Simulation summary

crystal  space group  system  method  result  lab value
Be4 Cd1 S1 Se4  Imm2  -  DFT-PBEsol  Voigt–Reuss–Hill shear modulus 41.52 GPa; VRH Young's modulus 105.3 GPa; polycrystalline Poisson's ratio ν (Hill average) 0.268; vL (polycrystal) 5.377 km s⁻¹; polycrystalline transverse sound velocity 3.029 km s⁻¹  -
α-LiGaO2  R-3m  -  HSE06@PBE  calculated minimum vertical band gap 5.900 eV  LiGaO2 (Pna21): band gap 5.2 eV
ordered In0.5Ga0.5P  Cm  uniaxially strained by +1.5% along [100]  DFT-PBEsol  me* 0.07 m₀  In0.5Ga0.5P (alloy, F-43m): electron mass 0.092 m_e (film, optically detected cyclotron resonance)
B2 Cd1 Co1  Amm2  -  MACE-MPA-0 (machine-learned potential)  enthalpy of formation 0.28 eV atom⁻¹  -
O5 V2  Pbam  -  DFT-PBE  volume 14.6 Å^3/atom  O5 V2 (Pmmn): volume 12.91 Å³/atom (diffraction)
Br1 Cs1 Ge1 I2  Pmmm  at 0.5 GPa  PET-OMAD-S (machine-learned potential)  volume 36.3 Å^3/atom  -
GaAl4Sb5  Cm  -  DFT-PBE  enthalpy of formation -0.16 eV atom⁻¹  -
zinc-blende SiGe  F-43m  -  SevenNet-0 (machine-learned potential)  volume 21.9 Å^3/atom  -
ordered AlP0.5As0.25Sb0.25  R3m  -  GFN1-xTB (tight binding)  volume 22.2 Å^3/atom  -
InBNSb  R3m  +0.75% uniaxial strain along [11-20]  DFT-PBEsol  volume 17.2 Å^3/atom  -
Cu2 In1 O4 Y1  C2/m  -  PBE+U  volume 15.1 Å^3/atom  -
SnSiC2  P63mc  -  DFT-PBE  compression modulus 158 GPa  -
LiCH3O3  Pna21  -  HSE06@PBE  calculated VBM–CBM gap 7.32 eV  -
Ge1 Hf3 O8  Pmmm  -  PW91  me* 0.32 m₀  -
orthorhombic tridymite (SiO2)  C2221  +0.75% biaxial strain in the (001) plane  DFT-PBEsol  total energy per atom referenced to zero strain 0.168 meV atom⁻¹; mean biaxial stress (tension positive) 0.491 GPa  -
Mo1 Re1 S2 Se2  P-6m2  -  PBE+D3(BJ)  enthalpy of formation -0.55 eV atom⁻¹  -